First-principles data

r2SCAN predicts that BaPdAg2 (R-3m) (remark: without LO-TO splitting) has a highest-frequency Γ mode without LO–TO splitting of 168 cm⁻¹.

HSE12 gives Ta2MnRu (Fm-3m) a calculated band-gap energy of 0.0 eV.

LDA predicts that Pb6GeSn5 (P3m1) has a density of states N(E) averaged over approximately E_F ± 0.4 eV of 0.287 states/eV per atom.

HSE06 predicts that CuAgZnIn (F-43m) has a density of states N(E) averaged over approximately E_F ± 0.2 eV of 0.161 states/eV per atom.

HSE06 gives MgZnSi2P4 (I-4) a cell volume per atom of 20 Å³ per atom.

PBEsol gives AgHg2TlSe2S2 (Cm) a formation energy per atom of -0.2 eV atom⁻¹.

Experiment gives InNbO4 (P2/c) a volume of 11.96 Å³/atom (diffraction). HSE06 gives InNbO4 (F-43m) a cell volume per atom of 29 Å³ per atom.

PBEsol predicts that FrGaS2 (C2/c) (remark: without LO-TO splitting) has a highest-frequency Γ mode without LO–TO splitting of 383 cm⁻¹.

PET-OMat-S+D3(BJ) (machine-learned potential) gives YVS4 (P-1) (external pressure of 1 GPa) a frequency of the lowest Γ-point optical mode (negative values denote imaginary frequencies) of 79.92 cm⁻¹.

LDA predicts that MgCu5 (P-62m) has a calculated band-gap energy of 0.0 eV.

HSE06 gives In4AlAs5 (I-4m2) a cell volume per atom of 27 Å³ per atom.

SevenNet-0+D3(BJ) (machine-learned potential) gives zinc-blende beryllium telluride a cell volume per atom of 22 Å³ per atom.

r2SCAN gives Mg3Te2Cl2 (I2_13) a cell volume per atom of 25 Å³ per atom.

GAM gives CsAlSi (P-6m2) a Debye temperature (elastic) of 264.2 K.

HSE06 gives MnBeGeSiAs4 (I-4) a calculated band-gap energy of 0.7 eV.

PBEsol gives CdZrGeO5 (C2/c) a cell volume per atom of 14 Å³ per atom.

DD-RSH-CAM predicts that YSc2InN4 (I4/mmm) has a calculated band-gap energy of 1.7 eV.

r2SCAN gives hafnium titanate (P2_1/m) a cell volume per atom of 11 Å³ per atom.

vdW-DF-cx gives Sn2Pb3Si3 (Cmm2) (+1% (001) biaxial strain, out-of-plane dimension fixed) a density of states N(E) averaged over approximately E_F ± 0.2 eV of 0.175 states/eV per atom, an E_strained − E_unstrained of 1.787 meV per atom and a direction-averaged in-plane stress σ_ip (positive for tension) of 0.903 GPa.

PBEsol predicts that KAlSe2 (I4/mcm) (remark: doubtful) has a directionally averaged hole effective mass (harmonic mean) of 0.770 m₀.

r²SCAN+SOC gives Sn2CGe (P63mc) (-2.4% biaxial strain in the (10-10) plane) a density of states N(E) averaged over approximately E_F ± 0.2 eV of 0.144 states/eV per atom, an E_strained − E_unstrained of 13.07 meV per atom and a direction-averaged in-plane stress σ_ip (positive for tension) of -4.123 GPa.

r²SCAN+D4 predicts that MgCd3S3Te (Pmn2_1) has a low-frequency dielectric constant of 9.

OFR2 gives B3As2Sb (I-4m2) (+2% (001) biaxial strain, out-of-plane dimension fixed) an E_strained − E_unstrained of 10.58 meV per atom and a direction-averaged in-plane stress σ_ip (positive for tension) of 5.470 GPa.

GW (G0W0@HSE06) predicts that HgTl2PbCl4 (C2/m) (ε_biax = -1% in the (100) plane) has a calculated band-gap energy of 3.3 eV.